{"compound": "cubic PbZrO3", "method": "rSCAN", "remark": "doubtful", "directional harmonic mean hole mass ⟨1/mh*⟩⁻¹ [m0]": 1.614}
{"compound": "vacancy-ordered double perovskite Cs2PtI6", "system": "biaxially strained by -1.2% in the (001) plane", "method": "LDA", "computed energy band gap [eV]": 0.30, "expt.": "unstrained Cs2PtI6 (Fm-3m): band gap 1.3 eV (powder, experimental gap)"}
{"compound": "SnNb2S6", "system": "atomically thin sheet", "method": "PBEsol", "remark": "doubtful", "N(E) within ~0.2 eV of EF [states/eV per atom]": 0.243}
{"compound": "ordered Hf0.25Ti0.75O2", "space_group": "Imm2", "method": "SevenNet-l3i5 (machine-learned potential)", "formation energy [eV/atom]": -3.13}
{"compound": "NbTe2", "space_group": "R3m", "method": "rev-vdW-DF2", "formation energy [eV/atom]": -0.44}
{"compound": "collapsed tetragonal LaFe2As2", "method": "AM05", "formation energy [eV/atom]": -0.65}
{"compound": "Al5InAs6", "space_group": "P31m", "method": "RPBE", "computed energy band gap [eV]": 1.31}
{"compound": "hexagonal diamond Si", "space_group": "P63/mmc", "system": "biaxially strained by +1.5% in the (0001) plane", "method": "LDA", "atomic volume [Å^3/atom]": 20.4, "expt.": "unstrained Si (Fd-3m): volume 20.02 Å³/atom (300 K, diffraction)"}
{"compound": "Cr6C5", "space_group": "C2/m", "method": "PBEsol", "atomic volume [Å^3/atom]": 9.0}
{"compound": "In2B3N4P", "space_group": "Imm2", "method": "PET-OMat-S+D3(BJ) (machine-learned potential)", "atomic volume [Å^3/atom]": 10.4}
{"compound": "MoSe2", "system": "atomically thin sheet, biaxial strain ε∥ = +1.5%", "method": "PBEsol", "remark": "without LO-TO splitting", "highest Γ-point phonon frequency [1/cm]": 352}
{"compound": "α-cristobalite SiO2", "method": "PET-OMat-S (machine-learned potential)", "atomic volume [Å^3/atom]": 15.3, "expt.": "volume 14.40 Å³/atom (338 K, diffraction)"}
{"compound": "RuCoNiSi6", "space_group": "P3m1", "system": "biaxially strained by +1% in the (0001) plane", "method": "PBE", "N(E) within ~0.2 eV of EF [states/eV per atom]": 0.361}
{"compound": "NaLaRu2O6", "space_group": "Amm2", "system": "(001) biaxial strain, ε∥ = +3%, ε⊥ = 0", "method": "PBE", "net magnetization [μB/atom]": 0.14}
{"compound": "ThMnSe3", "space_group": "Cmcm", "method": "PBEsol", "remark": "not the ground state", "lattice parameter a [Å]": 3.989, "lattice parameter b [Å]": 12.30, "c [Å]": 9.261, "theoretical density [g/cm3]": 7.658, "mean nearest-neighbor separation [Å]": 2.669, "expt.": "a = 4.03, b = 12.795, c = 9.288 Å (diffraction, on the paper's own axes)"}
{"compound": "Sr8Sb4OH2", "space_group": "I4/mmm", "method": "MACE-MPA-0 (machine-learned potential)", "formation energy [eV/atom]": -1.23}
{"compound": "PbSrHf2O6", "space_group": "Fm-3m", "system": "lattice fixed to that of PbSrTi2O6", "method": "LDA", "computed energy band gap [eV]": 3.53}
{"compound": "zinc-blende HgTe", "method": "MACE-MPA-0 (machine-learned potential)", "remark": "without LO-TO splitting", "highest Γ-point phonon frequency [1/cm]": 96, "expt.": "HgTe (zinc blende, F-43m): highest zone-centre phonon 116 cm⁻¹ (film, 1.5 K, resonant Raman scattering)"}
{"compound": "MnP-type PtGe", "system": "biaxially strained by +1.6% in the (001) plane", "method": "r²SCAN", "atomic volume [Å^3/atom]": 16.7, "expt.": "unstrained PtGe (Pnma): volume 16.08 Å³/atom (diffraction)"}
{"compound": "CdHg4S5", "space_group": "R3m", "system": "-2.4% biaxial strain in the (0001) plane", "method": "Stillinger-Weber (force field)", "atomic volume [Å^3/atom]": 24.4}
{"compound": "ordered W0.125Mo0.875N", "space_group": "Cm", "system": "biaxially strained by -1.5% in the (010) plane", "method": "r²SCAN", "atomic volume [Å^3/atom]": 10.0}
{"compound": "Pr2VCrO6", "space_group": "P4/mmm", "method": "PBE", "N(E) within ~0.2 eV of EF [states/eV per atom]": 1.826, "spin polarization near the Fermi level [%]": 95.83, "maximum local spin moment [μB]": 2.580}
{"compound": "Na2TiMoO6", "space_group": "P4/mmm", "method": "PBEsol", "N(E) within ~0.2 eV of EF [states/eV per atom]": 0.082}
{"compound": "PbHf3Se8", "space_group": "Cmmm", "system": "uniaxial strain ∥ [010]: -1.5%", "method": "PBEsol", "maximum first-shell bond length around hafnium [Å]": 2.690, "mean transverse normal strain [%]": 0.330}